Calculated properties

Crystal  Symmetry  lab value  Theory  Result
tetragonal CuN3  #88  band gap = 4.17 eV  HSE06  calculated minimum direct band gap 3.39 eV
L12 AlZr3  -  volume = 21.18 Å³/atom (diffraction)  MS2  mean atomic volume 20.7 Å^3/atom
L12 Rh3Nb  -  -  rev-vdW-DF2  B0 266 GPa
wurtzite ZnS  -  band gap = 3.91 eV (2H, 2 K, gap at Gamma)  HSE06+D3  calculated minimum direct band gap 3.53 eV
defect chalcopyrite HgIn2Te4  I-4  volume = 33.81 Å³/atom (diffraction)  AM05  mean atomic volume 35.5 Å^3/atom
2-MnP4  -  -  r2SCAN+D4  formation energy from the elements -0.39 eV/atom
scheelite-type MoBaO4  #88  -  r2SCAN+rVV10  crystal cohesive energy 6.06 eV/atom
hexagonal PbRh  #191  formation enthalpy = -33 kJ/mol (high-temperature direct synthesis calorimetry)  r2SCAN  formation energy from the elements -0.13 eV/atom
trigonal SrGe2  -  -  r2SCAN  formation energy from the elements -0.58 eV/atom
orthorhombic Cs2Sb  #62  a = 15.985, b = 6.319, c = 10.995 Å (diffraction, on the paper's own axes)  LAK  unit cell dimension a 16.602 angstrom; unit-cell edge length b 6.530 angstrom; c-axis length 11.368 angstrom
hexagonal La2O3  -  -  BEEF-vdW  effective isotropic shear modulus μ 36.7 GPa; polycrystalline Young's modulus E 99.0 GPa; Poisson's ratio of a randomly oriented polycrystal 0.350; c11 190 GPa; c12 112 GPa; c13 74.9 GPa
monoclinic KZn4B3O9  #13  -  LAK  unit cell dimension a 6.961 angstrom; unit-cell edge length b 5.026 angstrom; c-axis length 12.574 angstrom; lattice angle β 93.22 deg